DFT results

crystal  space group  system  method  remark  result  measured
Cd2GaBiO6  R3  -  DFT (PBEsol)  -  volume 12.3 Å³/atom  -
K₂LaRuO₆  Fm3̄m  -  DFT (PBEsol)  -  density of states within about 0.2 eV of the Fermi level 0.447 states/eV per atom; shear modulus (Hill average) 45.10 GPa; Young's modulus (Hill average) 119.6 GPa; elastic constant C11 244.2 GPa; elastic constant C12 49.59 GPa; elastic constant C44 25.39 GPa  -
tetragonal hafnium germanide Hf$_{3}$Ge$_{2}$  #127  -3.6% (001) biaxial strain, out-of-plane dimension fixed  HSEsol+SOC  -  calculated band gap 0.00 eV  unstrained Hf3Ge2 (P4/mbm): band gap = 0 eV (metallic, no gap)
monoclinic AgCuPO$_{3}$  #7  -  DFT (r2SCAN)  doubtful  mean electronic relative permittivity 4.438; long-wavelength refractive index (mean over directions) 2.107  -